Calculated properties

Formula & Symmetry & System & Method & Remark & Result & observed \\
\hline
ScTaO4 & Cmc21 & -0.8% biaxial strain in the (100) plane & DFT-PBE & - & a-axis length 3.770 Å; b 15.76 Å; cell parameter along the c axis 5.216 Å; theoretical density 6.211 g/cm3; mean nearest-neighbour (NN) spacing 1.966 Å; distance from oxygen to the closest atom in its first coordination shell 1.849 Å & - \\
herzenbergite (SnS) & - & - & rev-vdW-DF2 & - & a-axis length 11.35 Å; b 4.026 Å; cell parameter along the c axis 4.317 Å; theoretical density 5.077 g/cm3; mean nearest-neighbour (NN) spacing 2.648 Å; distance from sulfur to the closest atom in its first coordination shell 2.648 Å & a = 11.188, b = 3.977, c = 4.318 Å (295 K, powder XRD, on the paper's own axes), density 5.22 g/cm³ (herzenbergite) \\
SnSi3O8 & Cmmm & -0.8% uniaxial strain along [001] & DFT (LDA) & - & a-axis length 6.020 Å; b 6.179 Å; cell parameter along the c axis 5.595 Å; theoretical density 5.282 g/cm3; mean nearest-neighbour (NN) spacing 1.796 Å; distance from tin to the closest atom in its first coordination shell 1.974 Å & - \\
SnGe7Se5Te3 & Pm & +3% biaxial strain in the (001) plane & rev-vdW-DF2 & - & a-axis length 9.087 Å; b 4.185 Å; cell parameter along the c axis 12.24 Å; theoretical density 5.400 g/cm3; mean nearest-neighbour (NN) spacing 2.654 Å; distance from selenium to the closest atom in its first coordination shell 2.557 Å & - \\
WVO4 & Cmmm & -1% uniaxial strain along [100] & DFT-PBEsol & - & a-axis length 6.561 Å; b 6.784 Å; cell parameter along the c axis 2.791 Å; theoretical density 7.989 g/cm3; mean nearest-neighbour (NN) spacing 1.935 Å; distance from vanadium to the closest atom in its first coordination shell 1.943 Å & - \\
Mn2Ni4ZnGe & C2/m & -2.4% uniaxial strain along [001] & DFT-PBEsol & - & a-axis length 7.704 Å; b 3.735 Å; cell parameter along the c axis 7.232 Å; theoretical density 8.723 g/cm3; mean nearest-neighbour (NN) spacing 2.469 Å; distance from manganese to the closest atom in its first coordination shell 2.468 Å & - \\
CuRh2P2I2 & F-43m & - & DFT-PBE & - & a-axis length 10.81 Å; theoretical density 6.150 g/cm3; mean nearest-neighbour (NN) spacing 2.411 Å & - \\
TaMo2N3 & P-3m1 & - & DFT-r2SCAN & - & a-axis length 3.120 Å; cell parameter along the c axis 7.384 Å; theoretical density 11.07 g/cm3; mean nearest-neighbour (NN) spacing 2.170 Å; distance from nitrogen to the closest atom in its first coordination shell 2.150 Å; longest N bond length in the first coordination shell 2.222 Å & - \\
TaWMo2P4 & Pmm2 & +1.6% biaxial strain in the (001) plane & DFT-r2SCAN & - & a-axis length 3.262 Å; b 3.306 Å; cell parameter along the c axis 11.18 Å; theoretical density 9.372 g/cm3; mean nearest-neighbour (NN) spacing 2.483 Å; distance from molybdenum to the closest atom in its first coordination shell 2.470 Å & - \\
In2CTe & R3m & - & DFT-PBE & - & a-axis length 4.013 Å; cell parameter along the c axis 22.11 Å; theoretical density 5.967 g/cm3; mean nearest-neighbour (NN) spacing 2.395 Å; distance from indium to the closest atom in its first coordination shell 2.201 Å; longest In bond length in the first coordination shell 2.342 Å & - \\
AuBiSe2 & P3m1 & - & DFT-PBEsol & - & a-axis length 4.318 Å; cell parameter along the c axis 7.103 Å; theoretical density 8.163 g/cm3; mean nearest-neighbour (NN) spacing 2.698 Å & - \\
Sn3S4Se2 & Cm & -1.5% biaxial strain in the (001) plane & PBE+D3(BJ) & - & a-axis length 19.05 Å; b 3.671 Å; cell parameter along the c axis 5.965 Å; theoretical density 5.115 g/cm3; mean nearest-neighbour (NN) spacing 2.600 Å; distance from selenium to the closest atom in its first coordination shell 2.674 Å & - \\
In2AlP2Sb & Imm2 & -1% uniaxial strain along [001] & DFT-r2SCAN & - & a-axis length 4.217 Å; b 4.266 Å; cell parameter along the c axis 17.79 Å; theoretical density 4.570 g/cm3; mean nearest-neighbour (NN) spacing 2.534 Å; distance from aluminum to the closest atom in its first coordination shell 2.439 Å & - \\
La2TiO5 & Pnma & +2% biaxial strain in the (001) plane & DFT-PBEsol & - & a-axis length 11.18 Å; b 3.980 Å; cell parameter along the c axis 11.08 Å; theoretical density 5.467 g/cm3; mean nearest-neighbour (NN) spacing 2.059 Å; distance from lanthanum to the closest atom in its first coordination shell 2.341 Å & La2TiO5 (Pnma): a = 11.009, b = 3.943, c = 11.406 Å (diffraction, on the paper's own axes); unstrained La2TiO5 (Pnma): density 5500 kg/m³, or 5.5 g/cm³ \\
AlB5N6 & Amm2 & - & PBE+D3(BJ) & - & a-axis length 6.436 Å; b 2.590 Å; cell parameter along the c axis 13.76 Å; theoretical density 2.390 g/cm3; mean nearest-neighbour (NN) spacing 1.475 Å & - \\
SbVBr8 & P2 & -4.5% biaxial strain in the (010) plane & PBE+D3(BJ) & - & a-axis length 6.133 Å; b 7.975 Å; cell parameter along the c axis 6.267 Å; theoretical density 4.639 g/cm3; mean nearest-neighbour (NN) spacing 2.473 Å; distance from vanadium to the closest atom in its first coordination shell 2.316 Å & - \\
Pt6GeSi2 & P-6 & +3% biaxial strain in the (0001) plane & DFT-r2SCAN & - & a-axis length 6.731 Å; cell parameter along the c axis 3.449 Å; theoretical density 15.94 g/cm3; mean nearest-neighbour (NN) spacing 2.489 Å; distance from silicon to the closest atom in its first coordination shell 2.451 Å; longest Si bond length in the first coordination shell 2.657 Å & - \\
huntite-type LaFe3B4O12 & - & - & DFT-r2SCAN & not the ground state & a-axis length 9.649 Å; cell parameter along the c axis 7.636 Å; theoretical density 4.383 g/cm3; mean nearest-neighbour (NN) spacing 1.516 Å; distance from boron to the closest atom in its first coordination shell 1.370 Å; longest B bond length in the first coordination shell 1.385 Å & a = 9.592, c = 7.597 Å (diffraction) \\
TiSi2TaC4 & P3m1 & +1.6% biaxial strain in the (11-20) plane & DFT-PBE & - & a-axis length 3.242 Å; cell parameter along the c axis 11.09 Å; theoretical density 5.548 g/cm3; mean nearest-neighbour (NN) spacing 1.967 Å; distance from titanium to the closest atom in its first coordination shell 2.012 Å; longest Ti bond length in the first coordination shell 2.160 Å & - \\
orthorhombic GeS & Pnma & +2% uniaxial strain along [001] & rev-vdW-DF2 & - & a-axis length 10.54 Å; b 3.657 Å; cell parameter along the c axis 4.362 Å; theoretical density 4.135 g/cm3; mean nearest-neighbour (NN) spacing 2.460 Å; distance from germanium to the closest atom in its first coordination shell 2.460 Å & GeS (Pnma): a = 10.481, b = 3.646, c = 4.299 Å (diffraction, on the paper's own axes); unstrained GeS (Pnma): density 4.24 g/cm³ (single crystal, 298 K) \\
TlInBi2 & P4/mmm & - & DFT-PBEsol & - & a-axis length 4.018 Å; cell parameter along the c axis 7.243 Å; theoretical density 10.47 g/cm3; mean nearest-neighbour (NN) spacing 3.314 Å & - \\
Li4SrSe2Br2 & P4/mmm & -0.75% uniaxial strain along [110] & DFT-PBE & - & a-axis length 4.541 Å; cell parameter along the c axis 11.34 Å; theoretical density 3.075 g/cm3; mean nearest-neighbour (NN) spacing 2.640 Å; distance from bromine to the closest atom in its first coordination shell 2.866 Å; longest Br bond length in the first coordination shell 3.226 Å & - \\
PbGeCO6 & P2 & at 2.5 GPa & DFT-PBE & - & a-axis length 4.753 Å; b 5.605 Å; cell parameter along the c axis 5.111 Å; theoretical density 5.205 g/cm3; mean nearest-neighbour (NN) spacing 1.590 Å; distance from carbon to the closest atom in its first coordination shell 1.390 Å & - \\
Li2TaOsO6 & R3 & +2.4% biaxial strain in the (0001) plane & DFT-PBE & - & a-axis length 5.294 Å; cell parameter along the c axis 13.46 Å; theoretical density 7.332 g/cm3; mean nearest-neighbour (NN) spacing 1.997 Å; distance from lithium to the closest atom in its first coordination shell 2.076 Å; longest Li bond length in the first coordination shell 2.087 Å & - \\
TaMoSe2Te2 & P-6m2 & -1.2% uniaxial strain along [1-100] & rev-vdW-DF2 & - & a-axis length 3.456 Å; cell parameter along the c axis 13.50 Å; theoretical density 8.143 g/cm3; mean nearest-neighbour (NN) spacing 2.661 Å; distance from molybdenum to the closest atom in its first coordination shell 2.718 Å; longest Mo bond length in the first coordination shell 2.726 Å & - \\
In2B3Sb5 & Fmm2 & at 0.5 GPa & rev-vdW-DF2 & - & a-axis length 6.115 Å; b 20.71 Å; cell parameter along the c axis 7.554 Å; theoretical density 6.046 g/cm3; mean nearest-neighbour (NN) spacing 2.372 Å & - \\
NaBiS2 & R-3m & - & DFT-PBEsol & - & a-axis length 4.015 Å; cell parameter along the c axis 20.18 Å; theoretical density 5.238 g/cm3; mean nearest-neighbour (NN) spacing 2.842 Å; distance from sulfur to the closest atom in its first coordination shell 2.821 Å; longest S bond length in the first coordination shell 2.907 Å & - \\
HfZrS4 & - & nanosheet & DFT-PBE & - & a-axis length 3.675 Å; b 6.362 Å; mean nearest-neighbour (NN) spacing 2.562 Å; vertical height h between the lowest and highest atoms 2.894 Å; distance from sulfur to the closest atom in its first coordination shell 2.558 Å; longest S bond length in the first coordination shell 2.576 Å & - \\
Sr2RuNbO6 & P4/mmm & +2% uniaxial strain along [001] & DFT-PBEsol & - & a-axis length 5.570 Å; cell parameter along the c axis 4.050 Å; theoretical density 6.148 g/cm3; mean nearest-neighbour (NN) spacing 2.135 Å; distance from ruthenium to the closest atom in its first coordination shell 1.992 Å; longest Ru bond length in the first coordination shell 2.025 Å & - \\
VW7N8 & P3m1 & +0.75% uniaxial strain along [0001] & DFT-PBEsol & - & a-axis length 5.639 Å; cell parameter along the c axis 5.725 Å; theoretical density 15.27 g/cm3; mean nearest-neighbour (NN) spacing 2.136 Å; distance from tungsten to the closest atom in its first coordination shell 2.137 Å; longest W bond length in the first coordination shell 2.208 Å & - \\
cubic LuH2 & - & - & DFT-r2SCAN & - & a-axis length 5.004 Å; theoretical density 9.384 g/cm3; mean nearest-neighbour (NN) spacing 2.167 Å & a = 5.033 Å (cubic fluorite-type, powder), density 9.22 g/cm³ (fluorite) \\
GaAl3P3As & R3m & - & DFT (LDA) & - & a-axis length 3.876 Å; cell parameter along the c axis 37.99 Å; theoretical density 3.210 g/cm3; mean nearest-neighbour (NN) spacing 2.360 Å; distance from aluminum to the closest atom in its first coordination shell 2.352 Å; longest Al bond length in the first coordination shell 2.438 Å & - \\